Task: estimate the r2SCAN+rVV10 result for RbCaHF2 (P4/mmm).
Answer: density 3.13 g/cm³, energy above competing phases 4 meV/atom and cohesive energy 4.11 eV/atom

Q: What does linear response in PBEsol give for Li3AuH (Pm-3m)?
A: The electron-phonon coupling λ is 0.39.

Task: estimate the r2SCAN result for Ba2RhGe (P-6m2).
Answer: density 5.87 g/cm³, cohesive energy 3.89 eV/atom and states at Fermi level 0.68 per eV per atom

Task: estimate the r2SCAN+rVV10 result for TiO(C4O4) (P4, tetragonal).
Answer: static permittivity 14.9

Q: What does r2SCAN give for Mn3CuAg (P4/nmm, tetragonal)?
A: The energy of formation is 0.02 eV/atom.

Q: What does r2SCAN give for BaZnSbH (P3m1, trigonal)?
A: The volume is 23.5 Å³/atom.

Q: What does r2SCAN give for zinc-blende mercury(II) sulfide?
A: The volume is 26.0 Å³/atom.
Measurements on HgS (F-43m) find a volume of 25.05 Å³/atom (diffraction).

Task: estimate the HSE06 result for TlSbS2 (R-3m).
Answer: calculated least direct gap 0.62 eV, density 6.23 g/cm³ and energy above competing phases 69 meV/atom
When TlSbS2 (P-1) is measured, the smallest direct gap is 1.69 eV (300 K, reflectivity). When TlSbS2 (weissbergite, P-1) is measured, the density is 5.79 g/cm³.

Task: estimate the r2SCAN+rVV10 result for BaAs (Fm-3m, cubic).
Answer: energy of formation -0.93 eV/atom

Task: estimate the r2SCAN+rVV10 result for RbSO4F (P-1, triclinic).
Answer: volume 14.7 Å³/atom

Task: estimate the PBE result for TiMoB2 (Pmc21, orthorhombic).
Answer: density 6.63 g/cm³, energy above competing phases 7 meV/atom, cohesive energy 6.84 eV/atom and states at Fermi level 0.18 per eV per atom

Q: What does r2SCAN+rVV10 give for stibioclaudetite (SbAsO3)?
A: The net moment is 0.00 μB/atom.

Q: What does derived from G0W0@r2SCAN give for LaMgSnH (P-6m2, hexagonal)?
A: The calculated band gap by G0W0 is 0.61 eV.

Q: What does r2SCAN+rVV10 give for TlSn2Sb (P4/mmm, tetragonal)?
A: The net moment is 0.00 μB/atom.

Q: What does r2SCAN+rVV10 give for CsHgAs (Cmcm, orthorhombic)?
A: The net moment is 0.00 μB/atom.

Task: estimate the r2SCAN result for KTaW2O9 (P3m1, trigonal).
Answer: calculated band gap 2.33 eV